Calculated properties

At the DFT-LDA level, a neutral vacancy on the Mg sublattice (V_Mg) in B1 MgTe (54-atom cell, Te-rich) (remark: doubtful: it includes the strain energy of another functional's geometry) shows a formation enthalpy of 1.19 eV.
According to DFT (PBEsol), a neutral vacancy on the Ti sublattice (V_Ti) in LiSrTiH6 [F-43m, No. 216] (36-atom cell, from the pure elements) has a formation enthalpy of 4.50 eV.
According to PET-OMat-S (machine-learned potential), a neutral Al vacancy (site 7 of 7) in Ti4NiAl11 [P4mm] (32-atom cell, from the pure elements) has a formation enthalpy of 1.68 eV.
According to r2SCAN+D3(BJ), a neutral O vacancy (next to 3 Ga and 1 Mg) in inverse spinel MgGa2O4 [Imma] (28-atom cell, from the pure elements) (remark: doubtful: it includes the strain energy of another functional's geometry) has a formation enthalpy of 5.58 eV.
According to DFT-LDA, a neutral Mo vacancy (next to 6 Se) in WMoSe3Te [P3m1] (36-atom cell, from the pure elements) (remark: doubtful: it includes the strain energy of another functional's geometry) has a formation enthalpy of 5.25 eV.
At the DFT (PBE) level, the neutral Cu interstitial (Cu_i) in chalcopyrite AgInSe2 (32-atom cell, from the pure elements) shows a formation enthalpy of 1.33 eV.
According to DFT-LDA, a neutral vacancy on the Sn sublattice (V_Sn) (site 1 of 3) in Sn3Ge2SiN8 [Pm, No. 6] (28-atom cell, from the pure elements) (remark: doubtful: it includes the strain energy of another functional's geometry) has a formation enthalpy of 8.73 eV.
According to DFT-LDA, a neutral Si-on-Sn antisite (Si_Sn) in SnSi4C5 [R3m, No. 160] (40-atom cell, from the pure elements) has a formation enthalpy of -3.21 eV.
According to DFT (PBEsol), a neutral vacancy on the Mg sublattice (V_Mg) (site 1 of 2) in Mg3ZnO4 [Pmmm, No. 47] (32-atom cell, from the pure elements) has a formation enthalpy of 7.93 eV.
At the PBE+D3(BJ) level, the neutral O interstitial (O_i) in NbSeTe [P-6m2, No. 187] (24-atom cell, from the pure elements) shows a formation enthalpy of -2.22 eV.
According to DFT (PBEsol), a neutral vacancy on the Rb sublattice (V_Rb) in rocksalt RbBr [Fm-3m, No. 225] (32-atom cell, Br-rich) has a formation enthalpy of 1.13 eV.
At the PW91 level, a neutral Li interstitial (Li_i) in LiC [Immm, No. 71] (32-atom cell, Li-rich) shows a formation enthalpy of 0.54 eV.
According to DFT (PBE), a neutral Mg-on-Sb antisite in Mg6GaSb [Pmm2] (32-atom cell, from the pure elements) (remark: doubtful: it includes the strain energy of another functional's geometry) has a formation enthalpy of 0.48 eV.
According to DFT (PBEsol), a neutral vacancy on the Ti sublattice (V_Ti) in ZrTi2N3 [P-3m1, No. 164] (24-atom cell, from the pure elements) has a formation enthalpy of 4.13 eV.
According to MACE-MPA-0 (machine-learned potential), a neutral Ti interstitial (Ti_i) in 1T-TiS2 (under +3% of biaxial strain in the (0001) plane, 27-atom cell, S-rich) (remark: doubtful: it includes the strain energy of another functional's geometry) has a formation enthalpy of 0.57 eV.
According to r2SCAN+rVV10, a neutral lattice vacancy (V_Mo) in Mo (32-atom cell, from the pure elements) (remark: doubtful) has a formation enthalpy of 3.17 eV. In the lab, Mo (Im-3m) shows a vacancy formation energy of 3 eV (by positron annihilation).
At the PET-MAD-S 1.6 (machine-learned potential) level, a neutral C vacancy in Na4CaCS [P-6m2] (28-atom cell, from the pure elements) shows a formation enthalpy of -0.51 eV.
At the r2SCAN meta-GGA level, a neutral vacancy on the As sublattice (V_As) in rocksalt LaAs [Fm-3m, No. 225] (32-atom cell, La-rich) shows a formation enthalpy of 0.07 eV.
At the MACE-MPA-0 (machine-learned potential) level, a neutral vacancy on the Ca sublattice (V_Ca) in HgBa2Ca2Cu3O8 [P4/mmm, No. 123] (32-atom cell, from the pure elements) shows a formation enthalpy of 7.06 eV.
According to PET-OMat-S (machine-learned potential), a neutral vacancy on the Mg sublattice (V_Mg) (site 2 of 2) in CaMg3H8 [Immm, No. 71] (24-atom cell, from the pure elements) has a formation enthalpy of 2.92 eV.
At the DFT (PBEsol) level, the neutral F interstitial (F_i) in Sc4InN5 [R-3m, No. 166] (30-atom cell, from the pure elements) shows a formation enthalpy of 0.91 eV.
According to DFT (PBE), a neutral In vacancy (next to 3 N and 1 P) in In2NP [R3m] (28-atom cell, from the pure elements) has a formation enthalpy of 3.53 eV.
At the DFT (PBEsol) level, a neutral Mg-on-Si antisite (Mg_Si) in Mg2Si [Fm-3m, No. 225] (24-atom cell, Si-rich) shows a formation enthalpy of 2.57 eV.
At the MACE-MPA-0 (machine-learned potential) level, a neutral vacancy on the Ti sublattice (V_Ti) in B11 TiCu (32-atom cell, Ti-rich) shows a formation enthalpy of 2.51 eV.